Computed values

CuNiGe3O8 (Cm) by vdW-DF-C09 → net spin moment 0.15 Bohr magnetons per atom
hexagonal iron carbodiimide (P-6m2, hexagonal) by AM05 → net spin moment 0.00 Bohr magnetons per atom
cubic Gd3AlC (Pm-3m, cubic), ε_biax = -3.6% in the (001) plane, all other strains zero by HSEsol → net spin moment 4.24 Bohr magnetons per atom
orthorhombic MgCuZn2O4 (Pmm2, orthorhombic) by r2SCAN-L → net spin moment 0.12 Bohr magnetons per atom
cubic MoMn2Al (Fm-3m, cubic) by LAK (remark: doubtful) → net spin moment 1.34 Bohr magnetons per atom
tetragonal MnAg2AuS4 (I-42m, tetragonal) by SCAN+rVV10 → net spin moment 0.26 Bohr magnetons per atom
trigonal diiron silicide (P-3m1, trigonal), (0001) in-plane biaxial strain of -0.5% by LDA → net spin moment 0.63 Bohr magnetons per atom
triclinic CaVBr5Cl (P1, triclinic) by LDA → net spin moment 0.12 Bohr magnetons per atom
tetragonal MnCu (P4/mmm, tetragonal) by PBEsol+SOC → net spin moment 0.01 Bohr magnetons per atom
CeBr2I (Cmcm), on the lattice of AcBr2I by r2SCAN → net spin moment 0.25 Bohr magnetons per atom
FeGaPb (F-43m) by vdW-DF-cx (remark: not the ground state) → net spin moment 0.68 Bohr magnetons per atom
tetragonal CoPt5 (P4/mmm, tetragonal) by r2SCAN+rVV10 → net spin moment 0.60 Bohr magnetons per atom
tetragonal MoInO4 (I4_1md, tetragonal) by HSE06 → net spin moment 0.17 Bohr magnetons per atom
Li2ReBr6 (R-3) by rVV10 (remark: not the ground state) → net spin moment 0.33 Bohr magnetons per atom
tetragonal TaVRu2 (P4/mmm, tetragonal), same cell size and shape as ZrVRu2 by HSE12s → net spin moment 0.49 Bohr magnetons per atom
hexagonal Ru2Ag (P-6m2, hexagonal) by PBEsol → net spin moment 0.10 Bohr magnetons per atom
L12 MnNi3 (Pm-3m, cubic) by TM → net spin moment 1.29 Bohr magnetons per atom; vs lab value: saturation moment per atom 1.1 μB (Cu3Au type, 0 K, ordered state)
monoclinic Ni2CuZn (C2/m, monoclinic) by r2SCAN → net spin moment 0.13 Bohr magnetons per atom
cubic perovskite strontium ferrate(IV) (Pm-3m, cubic), uniaxial ε_[001] = +4.5%, ε_⊥ = 0 by WC → net spin moment 0.70 Bohr magnetons per atom; vs lab value: unstrained SrFeO3 (Pm-3m): saturation moment per atom 0.7 μB (in a saturating field, 4 K, pulsed-field magnetization along [111])
tetragonal SrMgMnPt2 (I-4m2, tetragonal) by r2SCAN+rVV10 (remark: not the ground state) → net spin moment 0.90 Bohr magnetons per atom
Mg2VO3 (Immm) by WC → net spin moment 0.00 Bohr magnetons per atom
rhombohedral NiYScSiO6 (R3, rhombohedral) by PBEsol+U → net spin moment 0.20 Bohr magnetons per atom
trigonal ZrVI6 (P-31m, trigonal) by HSE06+D3(BJ) (remark: not the ground state) → net spin moment 0.37 Bohr magnetons per atom
hexagonal YNi2Al3 (P6/mmm, hexagonal), same cell size and shape as YPd2Al3 by BLYP → net spin moment 0.00 Bohr magnetons per atom
RbFeSe2 (C2/c), +0.8% biaxial strain in the (010) plane by HSE12s → net spin moment 0.00 Bohr magnetons per atom
tetragonal GdCuMnGe2 (I-4m2, tetragonal) by N12 → net spin moment 1.95 Bohr magnetons per atom
hexagonal Mn3Pb (P6_3/mmc, hexagonal) by PBEsol (remark: doubtful) → net spin moment 1.19 Bohr magnetons per atom
ScNiCoIn (F-43m) by PBEsol → net spin moment 0.21 Bohr magnetons per atom
rhombohedral FrOsF6 (R-3m, rhombohedral), (10-10) in-plane biaxial strain of -1% by PBEsol → net spin moment 0.38 Bohr magnetons per atom
trigonal NiNbTe (P3m1, trigonal), same cell size and shape as NiSbTe by BEEF-vdW → net spin moment 0.33 Bohr magnetons per atom
La2RuAlO6 (R-3) by r2SCAN → net spin moment 0.10 Bohr magnetons per atom
rhombohedral CrZrCN (R3m, rhombohedral) by r2SCAN+SOC (remark: not the ground state) → net spin moment 0.68 Bohr magnetons per atom